DFT results

In experiments on AlAs (F-43m), the smallest direct gap is 3.02 eV (zincblende, 300 K, earlier measurement quoted from literature).
Q: What does GW (G0W0@PBEsol) give for zinc-blende AlAs (F-43m)?
A: The calculated smallest direct gap is 2.924 eV.

Task: estimate the PBEsol result for Cu$_{8}$O$_{3}$S (No. 111).
Answer: calculated smallest direct gap 0.683 eV

Q: What does HSE06@PBE give for In2GaAlAs4 (Cm)?
A: The calculated smallest direct gap is 0.954 eV.

Q: What does r2SCAN give for In$_{3}$PAsSb (No. 8)?
A: The calculated smallest direct gap is 0.156 eV.

Q: What does PBE0@PBE give for AlGaInN$_{3}$ (No. 8) (-0.5% biaxial strain parallel to (001))?
A: The calculated smallest direct gap is 3.130 eV.

In experiments on ZnS (P63mc), the band gap is 3.91 eV (2H, 2 K, gap at Gamma).
Task: estimate the HSE06 result for wurtzite zinc sulfide (No. 186) (initial structure: wurtzite).
Answer: calculated smallest direct gap 3.304 eV

Task: estimate the r2SCAN result for HfBaO$_{2}$S (No. 123).
Answer: calculated smallest direct gap 2.614 eV

Task: estimate the GW (G0W0@PBE) result for AlGaSeS (No. 156) (+2.4% biaxial strain parallel to (0001)).
Answer: calculated smallest direct gap 2.160 eV

Q: What does PBE give for Al$_{4}$P$_{3}$As (No. 8)?
A: The calculated smallest direct gap is 1.722 eV.

Q: What does PBE give for a freestanding sheet of Zr$_{3}$Hf$_{2}$S$_{10}$ (both in-plane lattice constants changed by +1.2%)?
A: The calculated smallest direct gap is 1.345 eV.

Q: What does PBEsol give for RbSbF6 (R-3) (+2.4% biaxial strain in the (10-10) plane, other dimensions held)?
A: The calculated smallest direct gap is 4.968 eV.

Task: estimate the HSE06@PBE result for Ga$_{4}$Se$_{3}$S (No. 187).
Answer: calculated smallest direct gap 1.503 eV